Computed values

According to r²SCAN+D4, YHS in P2₁3 has a ΔEf of -1.7 eV atom⁻¹.
According to r²SCAN+rVV10, averaged at 300 K, SrTiTeO₆ in P312 has an avg. mh* of 6.42 m₀.
According to RPBE, the (100) surface of Sc3AlN in Pm-3m has a RPBE activation energy for H₂ dissociation from the gas phase of 0.21 eV, a ΔE‡(H₂* dissociation, RPBE) of 0.35 eV, a H₂ dissociation TS energy (RPBE) of 0.21 eV, an adsorption energy of intact H₂ (RPBE) of -0.15 eV and a RPBE energy of H₂ fragments coadsorbed on neighboring sites of -1.41 eV.
According to r²SCAN+rVV10, LiB₄O₂N₃ in Fmm2 has a calculated E_gap of 1.1 eV.
At the r²SCAN+rVV10 level, CuMo₂N₃ in P6̄m2 shows a ΔEf of -0.5 eV atom⁻¹.
At the DFT code (PBE-D3) level, HF with added CF₃CO₂H (10000 Pa, 130 °C) (remark: the pressure is the additive's, beside 1,000 Pa of HF) shows a helper's saddle-point energy on nitride of -0.64 eV, a nitride etch rate via the additive pathway normalized to the total nitride etch rate of 1, a co-reactant-assisted TS energy on oxide of 0.03 eV and a log10 of the selectivity ratio in favor of nitride of 7.88.
According to HSE06+D3, Zn₂ZrON₂ in P3m1 has a calculated Eg (direct) of 2.17 eV and a crystal density of 6.12 g/cm^3.
At the r2SCAN level, HoNi₂Ge₂ in I4/mmm shows a V/N of 16 Å³ per atom.
At the r²SCAN+rVV10 level, NbTcO₆ in R3 shows a crystal density of 4.65 g/cm^3, an energy relative to competing phases of 89 meV/atom and a cohesive energy of 5.79 eV atom⁻¹.
At the r2SCAN level, arsenic in silicon (001) strained by +3.5% and exposed to gallium at Δμ = −0.65 eV shows a surface energy σ of 1.40 J/m^2, a potential at the clearing threshold of -0.484 eV, a distance in chemical potential to a phase boundary of 0.17 eV and an energy change upon segregation ΔE_seg of -1.48 eV.
In the lab, CrO(OH) (bracewellite, Pnma) shows a density of 4.47 g/cm³ (single crystal). According to r²SCAN+U+rVV10, CrO(OH) in Cmc21 has a crystal density of 4.01 g/cm^3 and an energy relative to competing phases of 21 meV/atom.
At the r2SCAN level, fluorite-type CuAl₂(111) surface shows a work function Φ of 4.4 eV.
According to our DFT code (r²SCAN), CuAlS₂ doped to 10^18.5 cm⁻³ with zinc and prepared at a growth temperature of 600 °C, a copper share of 0.6 and an anion share of 0.7 has a decimal logarithm of the solubility in atoms per cubic centimetre of 20.38 and a supersaturation of the dopant of -0.415 eV.
According to r2SCAN, CaZnO₂ in R3̄m has a V/N of 12 Å³ per atom.
At the PBEsol level, Ga₄As₃P with a thickness of 0.65 µm and a doping concentration of 1 × 10¹⁵ cm⁻³ shows a mixing enthalpy ΔH_mix relative to the binaries of 6.2 meV/atom.
At the r2SCAN level, CaHfPd₂ in P4/mmm shows a magnetization M of 0.0 μB per atom.
According to r2SCAN, Nb₂Pb₂C in P3̄m1 has a calculated E_gap of 0.0 eV.
According to PBE, Ba₃Mg₄Si₄ in I4/mmm has a V/N of 26 Å³ per atom.
At the r²SCAN+rVV10 level, CaYbNi₄ in F4̄3m shows a magnetization M of 0.2 μB per atom.
At the r2SCAN level, Ni3OsIr2Pt2 in P4mm (remark: the magnetic order is undecided) shows a site magnetic moment (max.) of 0.98 Bohr magnetons, a spontaneous magnetization of 0.32 T, an abs(P(EF)) of 24 % and an energetic preference for ferromagnetism over the lowest-lying alternative ordering of 0.0 meV per magnetic atom.
According to r2SCAN, ReGa in P3m1 has a crystal density of 14.08 g/cm^3, a cohesive energy of 5.12 eV atom⁻¹ and a density of states at the Fermi energy of 0.46 per eV per atom.
According to r²SCAN+rVV10, GdOBr in Pmmn has a magnetization M of 0.0 μB per atom.
At the r2SCAN level, BaIr2 in Fd-3m shows a V/N of 20 Å³ per atom.
According to our DFT code (PBEsol), SiO2: α-quartz with 1 B, 1 Na and 1 H added, and 1 O removed, in charge state +2, structure b1a4ec has an energy relative to the starting structure of -3.60 eV.
According to r²SCAN+rVV10, La₂TiSeS₄ in Pnma has a V/N of 22 Å³ per atom.
Experiment gives RbNbB2O6 (Pc) a volume of 13.71 Å³/atom (diffraction). At the r2SCAN level, RbNbB2O6 in Cm shows a V/N of 16 Å³ per atom.
According to a hybrid's calculation of manganese's light (HSE06 ΔSCF on r²SCAN+U's structure, scaled to measurement), MgB₂H₂F₆ in P3̄ has a Mn²⁺ photoluminescence (PL) energy of 2.29 eV.
According to r²SCAN+rVV10, Li₄TiS₄(001) surface in I4̄2m has a depth of the valence band maximum below the vacuum level in semilocal DFT of 7.54 eV and a semilocal EA of 4.83 eV.
According to r2SCAN, TlGaF₆ in R3̄ has a V/N of 13 Å³ per atom.
At the HSE06 multiphonon and radiative capture coefficients in Shockley-Read-Hall statistics level, a 20 nm layer of Ga₁₇In₁₉N₃₆:Cd shows a log10(τ_SRH) of -4.58 s.
According to VASP (PBEsol), ZnTe, doped with 10^16.6 cm⁻³ Na, grown at 700 °C with anion share 1 has a base-10 logarithm of the hole concentration per cm³ of 18.79, an acceptor ionisation energy of 0.0447 eV and a base-10 logarithm of the compensating charge per cubic centimeter of 14.17.
According to r2SCAN, AlHF₂ in C2/c has a ΔEf of -2.6 eV atom⁻¹.